IrRu2Co (space group P-6m2) by GGA-PBEsol → ρ_calc 14.64 g/cm^3, average nearest-neighbor distance 2.554 Å, a 2.670 Å, cell length c 8.328 Å, mean Ir-site bond distance (CN = 12) 2.668 Å
ZrMoN2 (space group P-6, no. 174) by GGA-PBEsol → ρ_calc 7.807 g/cm^3, average nearest-neighbor distance 2.085 Å, a 5.229 Å, cell length c 5.800 Å
MgNiFe4O8 (space group F-43m, no. 216) by GGA-PBEsol → ρ_calc 5.513 g/cm^3, average nearest-neighbor distance 1.915 Å, a 8.059 Å, mean Fe-site bond distance (CN = 6) 1.918 Å
Al2GaN2As (space group P3m1) by GGA-PBEsol → ρ_calc 4.577 g/cm^3, average nearest-neighbor distance 2.013 Å, a 3.279 Å, cell length c 8.830 Å, mean N-site bond distance (CN = 4) 1.958 Å
VTa2C3 (space group P-3m1, no. 164) by r2SCAN meta-GGA → ρ_calc 11.87 g/cm^3, average nearest-neighbor distance 2.173 Å, a 3.107 Å, cell length c 7.514 Å, mean V-site bond distance (CN = 6) 2.140 Å
calcium metagermanate perovskite (space group Pnma, no. 62) by DFT-LDA → ρ_calc 5.274 g/cm^3, average nearest-neighbor distance 1.970 Å, a 5.257 Å, unit-cell parameter b 7.387 Å, cell length c 5.213 Å, mean Ge-site bond distance (CN = 6) 1.892 Å [observed: density = 5.17 g/cm³ (perovskite), a = 5.27, b = 7.447, c = 5.261 Å (single crystal, 295 K, single-crystal X-ray diffraction, on the paper's own axes)]
NiCr2Se4 (space group Fd-3m), +0.75% uniaxial strain along [001] by GGA-PBE (remark: doubtful) → ρ_calc 5.806 g/cm^3, average nearest-neighbor distance 2.386 Å, smallest first-neighbour distance of nickel 2.333 Å, largest Ni–ligand distance in the first coordination shell 2.333 Å, mean lateral strain ε_lat -0.280 %
VMo2S3Se3 (space group P3m1) by PBE+D3(BJ) → ρ_calc 5.876 g/cm^3, average nearest-neighbor distance 2.424 Å, a 3.219 Å, cell length c 18.13 Å, mean V-site bond distance (CN = 6) 2.413 Å
SnCSi14 (space group P-42m, no. 111) by DFT-LDA → ρ_calc 2.878 g/cm^3, average nearest-neighbor distance 2.221 Å, a 5.340 Å, cell length c 10.60 Å, mean C-site bond distance (CN = 4) 1.972 Å
LiOH (lithium hydroxide) (space group R3m, no. 160) by PBE+D3(BJ) → ρ_calc 1.775 g/cm^3, average nearest-neighbor distance 1.299 Å, a 3.387 Å, cell length c 6.765 Å, min. NN distance for Li 1.944 Å [observed: LiOH (P4/nmm): density = 1.46 g/cm³ (293 K)]
ZrTaC2 (space group R3m, no. 160) by GGA-PBE → ρ_calc 8.079 g/cm^3, average nearest-neighbor distance 2.095 Å, a 3.500 Å, cell length c 17.22 Å, mean Zr-site bond distance (CN = 4) 2.197 Å
SiSe2 (space group P3221) by GGA-PBEsol → ρ_calc 4.160 g/cm^3, average nearest-neighbor distance 2.305 Å, a 5.977 Å, cell length c 7.200 Å, mean Se-site bond distance (CN = 2) 2.307 Å [observed: SiSe2 (Ibam): density = 3.65 g/cm³]
ZnCuMn4O8 (space group F-43m, no. 216) by GGA-PBEsol → ρ_calc 5.868 g/cm^3, average nearest-neighbor distance 1.931 Å, a 8.141 Å, mean Zn-site bond distance (CN = 4) 1.940 Å
V2Se5 (space group I4/mmm, no. 139), at 6 GPa by GGA-PBEsol → ρ_calc 5.113 g/cm^3, average nearest-neighbor distance 2.270 Å, smallest first-neighbour distance of selenium 2.164 Å, largest Se–ligand distance in the first coordination shell 2.349 Å, volumetric change -31.10 %
LaFeSe3 (space group R3m, no. 160) by GGA-PBE → ρ_calc 5.974 g/cm^3, average nearest-neighbor distance 2.523 Å, a 6.772 Å, cell length c 9.063 Å, mean Se-site bond distance (CN = 2) 2.484 Å
ZrMo3S8 (space group P-6m2, no. 187) by PBE+D3(BJ) → ρ_calc 4.825 g/cm^3, average nearest-neighbor distance 2.440 Å, a 3.239 Å, cell length c 24.08 Å, mean Zr-site bond distance (CN = 6) 2.503 Å
Al3B3N5Sb (space group Amm2, no. 38) by r2SCAN meta-GGA → ρ_calc 3.113 g/cm^3, average nearest-neighbor distance 1.649 Å, a 5.463 Å, unit-cell parameter b 2.709 Å, cell length c 22.00 Å, mean Sb-site bond distance (CN = 3) 2.704 Å
NbS2 (niobium disulphide) (space group P-3m1, no. 164) by PBE+D3(BJ) → ρ_calc 4.782 g/cm^3, average nearest-neighbor distance 2.467 Å, a 3.317 Å, cell length c 5.724 Å, mean S-site bond distance (CN = 3) 2.467 Å [observed: NbS2 (P-3m1): a = 3.42, c = 5.938 Å (film, 293 K, synchrotron powder XRD); NbS2 (phase not stated): density = 4.4 g/cm³]
ordered Si0.5Sn0.5 (space group P63mc, no. 186), started as P63mc (form 1) by GGA-PBEsol → ρ_calc 4.529 g/cm^3, average nearest-neighbor distance 2.592 Å, a 4.236 Å, cell length c 20.78 Å, min. NN distance for Sn 2.591 Å
PtGe (platinum monogermanide) (space group F-43m, no. 216) by GGA-PBEsol → ρ_calc 10.40 g/cm^3, average nearest-neighbor distance 2.403 Å, a 5.549 Å, min. NN distance for Pt 2.403 Å
CoCu (space group P-6m2, no. 187) by GGA-PBE → ρ_calc 8.905 g/cm^3, average nearest-neighbor distance 2.467 Å, a 2.516 Å, cell length c 16.67 Å
CaTaCo5Ni5 (space group Cmm2, no. 35) by DFT-LDA → ρ_calc 9.358 g/cm^3, average nearest-neighbor distance 2.365 Å, a 4.655 Å, unit-cell parameter b 8.004 Å, cell length c 7.706 Å, mean Ta-site bond distance (CN = 18) 2.890 Å
SnSi2 (space group Fm-3m), at 3 GPa by GGA-PBEsol → ρ_calc 4.483 g/cm^3, average nearest-neighbor distance 2.761 Å, min. NN distance for Sn 2.761 Å
zinc-blende gallium(III) nitride by GGA-PBEsol → ρ_calc 6.104 g/cm^3, average nearest-neighbor distance 1.948 Å, a 4.500 Å, min. NN distance for Ga 1.948 Å [observed: density = 6.095 g/cm³ (zincblende), a = 4.52 Å (β)]
Cu2O (dicopper oxide) (space group R-3m, no. 166) by GGA-PBEsol → ρ_calc 3.915 g/cm^3, average nearest-neighbor distance 1.837 Å, a 6.317 Å, cell length c 10.54 Å, mean O-site bond distance (CN = 4) 1.841 Å [observed: Cu2O (cuprite, Pn-3m): density = 6.1 g/cm³ (specific gravity)]
Pb2HfTiO6 (space group Pmm2) by GGA-PBE → ρ_calc 8.785 g/cm^3, average nearest-neighbor distance 2.054 Å, a 4.054 Å, unit-cell parameter b 8.012 Å, cell length c 4.288 Å, mean Hf-site bond distance (CN = 5) 2.058 Å
ordered AlSe0.75S0.25 (space group P3m1, no. 156) by PBE+D3(BJ) → ρ_calc 3.295 g/cm^3, average nearest-neighbor distance 2.420 Å, a 3.687 Å, mean Al-site bond distance (CN = 4) 2.456 Å
B3PAsSb (space group P3m1, no. 156) by GGA-PBEsol → ρ_calc 5.023 g/cm^3, average nearest-neighbor distance 2.043 Å, a 3.431 Å, cell length c 8.436 Å, mean B-site bond distance (CN = 4) 2.106 Å
MgGePb2N4 (space group Fmm2, no. 42) by GGA-PBEsol → ρ_calc 7.618 g/cm^3, average nearest-neighbor distance 2.032 Å
YSc6GaN8 (space group Pmm2) by GGA-PBE → ρ_calc 4.766 g/cm^3, average nearest-neighbor distance 2.240 Å, a 3.210 Å, unit-cell parameter b 4.579 Å, cell length c 12.81 Å, mean Ga-site bond distance (CN = 6) 2.239 Å
TiFePd3Ni3 (space group P-4m2, no. 115) by GGA-PBEsol → ρ_calc 9.823 g/cm^3, average nearest-neighbor distance 2.564 Å, a 3.704 Å, cell length c 7.381 Å, mean Ti-site bond distance (CN = 12) 2.661 Å
Ta2NbC3 (space group P3, no. 143) by GGA-PBEsol → ρ_calc 11.38 g/cm^3, average nearest-neighbor distance 2.156 Å, a 5.252 Å, cell length c 5.994 Å, mean C-site bond distance (CN = 5) 2.178 Å